Compound & Space group & System & Functional & Remark & Volume [Å3/atom] & measured \\
\hline
Au6LiAg & Cmmm & - & r2SCAN meta-GGA & - & 17.0 & - \\
Zr4P2Se3S & Pm & - & r2SCAN+D3(BJ) & - & 21.9 & - \\
Cd4SSeTe2 & P3m1 & - & HSE06 hybrid DFT & - & 31.1 & - \\
YLuZrP3 & Cmcm & - & PET-OMat-S (machine-learned potential) & - & 20.6 & - \\
orthorhombic perovskite KNbO3 & - & (001) biaxial strain, ε = +2.4% & WC & - & 13.3 & unstrained KNbO3 (Amm2): volume = 12.94 Å³/atom (diffraction) \\
CsPbBr3 & R-3c & (0001) biaxial strain, ε = -3% & HSE06 hybrid DFT & - & 40.8 & unstrained CsPbBr3 (Pnma): volume = 39.83 Å³/atom (diffraction) \\
V2O & P-3m1 & - & PET-OMAD-S (machine-learned potential) & doubtful: it relaxed to a cell whose proportions differ from the given one's by over 8% & 10.4 & - \\
Sr2CdI6 & P-31m & - & r2SCAN+D3(BJ) & - & 42.9 & - \\
In3GaPSb3 & R3m & - & PET-MAD-S 1.6 (machine-learned potential) & - & 31.0 & - \\
SnSi5 & I-4m2 & uniaxial [110] strain of +3.6% & PET-OMAD-S (machine-learned potential) & - & 22.4 & - \\
GaAlP2 & R3m & (0001) biaxial strain, ε = -0.75% & GFN1-xTB (tight binding) & - & 21.7 & - \\
CaC2-type BaO2 & - & uniaxial [110] strain of +1.5% & DFT-LDA & - & 15.7 & unstrained BaO2 (I4/mmm): volume = 16.33 Å³/atom (diffraction) \\
WMoSi2C4 & P3m1 & uniaxial [0001] strain of +1% & OFR2 & - & 11.6 & - \\
VMn2 & I4/mmm & - & PET-OMat-S (machine-learned potential) & - & 11.6 & - \\
rock-salt AlAs & Fm-3m & - & SCAN & - & 18.2 & AlAs (F-43m): volume = 22.67 Å³/atom (diffraction) \\
CsLiTe & P4/nmm & - & PBEsol+D3(BJ) & - & 31.6 & - \\